{"compound": "1T-SnSe2", "space_group": "P-3m1", "system": "-1.5% biaxial strain in the (0001) plane", "method": "PBE+D3(BJ)", "remark": "without LO-TO splitting", "maximum zone-center phonon frequency (no LO-TO splitting) [cm-1]": 249}
{"compound": "PbCdSTe", "space_group": "R3m", "method": "PET-OMat-S (machine-learned potential)", "remark": "without LO-TO splitting", "maximum zone-center phonon frequency (no LO-TO splitting) [cm-1]": 167}
{"compound": "Pb2BiVO6", "space_group": "P4/mmm", "method": "MACE-MPA-0 (machine-learned potential)", "remark": "not the ground state; without LO-TO splitting", "maximum zone-center phonon frequency (no LO-TO splitting) [cm-1]": 679}
{"compound": "ScBN2", "space_group": "P4/mmm", "method": "PET-OMAD-S (machine-learned potential)", "remark": "without LO-TO splitting", "maximum zone-center phonon frequency (no LO-TO splitting) [cm-1]": 745}
{"compound": "B2 PtAl", "method": "optB88-vdW", "remark": "without LO-TO splitting", "maximum zone-center phonon frequency (no LO-TO splitting) [cm-1]": 200}
{"compound": "SnSi5N8", "space_group": "Pm", "method": "PET-OMat-S+D3(BJ) (machine-learned potential)", "remark": "without LO-TO splitting", "maximum zone-center phonon frequency (no LO-TO splitting) [cm-1]": 1065}
{"compound": "CuCl", "space_group": "I41/amd", "method": "DFT-PBEsol", "remark": "without LO-TO splitting", "maximum zone-center phonon frequency (no LO-TO splitting) [cm-1]": 401, "lab value": "CuCl (F-43m): highest zone-centre phonon 166 cm⁻¹ (4.2 K, inelastic neutron scattering)"}
{"compound": "SnGeSiN4", "space_group": "Pm", "method": "PET-OMAD-S+D3(BJ) (machine-learned potential)", "remark": "without LO-TO splitting", "maximum zone-center phonon frequency (no LO-TO splitting) [cm-1]": 976}